DFT results

r2SCAN+rVV10 run on BiThTe (P4/nmm, #129) finished: bulk modulus = 73 GPa
DFT (r2SCAN) run on Fe2NiRuP2 (Pmc2_1, #26) finished: bulk modulus = 219 GPa
DFT (r2SCAN) run on YCu2Al (P63/mmc) finished: bulk modulus = 90 GPa
DFT (r2SCAN) run on Rb2GeB4O9 (P2_1, #4) finished: bulk modulus = 40 GPa
DFT (r2SCAN) run on Sr2CuO2Se (P4/mmm, #123) finished: bulk modulus = 80 GPa
r2SCAN+rVV10 run on α-GeSe (Pnma, #62) finished: bulk modulus = 29 GPa [measured: bulk modulus = 37.9 GPa]
DFT (r2SCAN) run on Mg4Zr5 (I4/mmm, #139) finished: bulk modulus = 66 GPa
DFT (r2SCAN) run on VMo5B4 (P4/m) finished: bulk modulus = 311 GPa
DFT (r2SCAN) run on Ba2CoAuN (P4/mmm) finished: bulk modulus = 61 GPa
DFT (r2SCAN) run on NbW (Cmmm, #65) finished: bulk modulus = 244 GPa
DFT (r2SCAN) run on HfNi6Sb (P4/mmm, #123) finished: bulk modulus = 193 GPa
r2SCAN+rVV10 run on AgGaTeS (Cc, #9) finished: bulk modulus = 58 GPa
DFT (r2SCAN) run on CaNb2O6 (C2/m, #12) finished: bulk modulus = 103 GPa
r2SCAN+rVV10 run on MgAl2Se4 (P-42m, #111) finished: bulk modulus = 46 GPa
DFT (r2SCAN) run on TiTaSb (I4/mmm, #139) finished: bulk modulus = 120 GPa
DFT (r2SCAN) run on Ca2Pt4InSi3 (P-4m2, #115) finished: bulk modulus = 128 GPa